- orthorhombic Al3CuPtRu in Amm2, no. 38: r²SCAN+SOC calculated bandgap energy 0.00 eV
- V2Ru2Co3Pt in Fmmm: DFT-HSE06 calculated bandgap energy 0.00 eV
- tetragonal Al3Ni2Cu in P4/mmm, no. 123: sX-LDA calculated bandgap energy 0.00 eV
- monoclinic Co2MnVTa2 in C2/m, no. 12: DFT-r2SCAN (remark: doubtful) calculated bandgap energy 0.00 eV
- MgCd3ZnTe5 in R3m: r²SCAN0 calculated bandgap energy 2.73 eV
- orthorhombic HfO2 in Pmn21, no. 31: DD-RSH-CAM+SOC calculated bandgap energy 6.62 eV; vs experimental value: HfO2 (phase not stated): band gap = 5.8 eV (approximate value)
- Be3ZnSeTe3 in Pm, -2% biaxial strain in the (100) plane: MVS calculated bandgap energy 2.22 eV
- tetragonal Pt2Cu2Ti in I4/mmm, no. 139: DFT-r2SCAN calculated bandgap energy 0.00 eV
- monoclinic AlAuS2 in P2/c, no. 13, +1.5% uniaxial deformation along [001]: DFT-PBEsol calculated bandgap energy 0.52 eV
- CsCl-type AlPt: DFT (LDA) calculated bandgap energy 0.00 eV; vs experimental value: AlPt (P213): band gap = 0 eV (a metal, no gap)
- MgCdZn2S4 in I-42m: DFT-HSE06 calculated bandgap energy 3.23 eV
- trigonal W2InYO8 in P-3m1, no. 164: r²SCAN+rVV10 calculated bandgap energy 4.49 eV
- rhombohedral In2Sc3Y2N7 in R3m, no. 160, ε_biax = -4.5% in the (0001) plane, all other strains zero: DFT-HSE06 calculated bandgap energy 1.32 eV
- tetragonal RhPtW in I4mm, no. 107: DFT-HSE06 calculated bandgap energy 0.00 eV
- wurtzite MgTe: r²SCAN0 calculated bandgap energy 4.34 eV; vs experimental value: band gap = 3.49 eV (β, wurtzite, direct)
- chalcopyrite SnZnP2 in I-42d, no. 122, under biaxial strain of +2% in the (001) plane: TASK calculated bandgap energy 1.69 eV; vs experimental value: unstrained SnZnP2 (chalcopyrite, I-42d): band gap = 1.64 eV (photoelectrochemical measurement)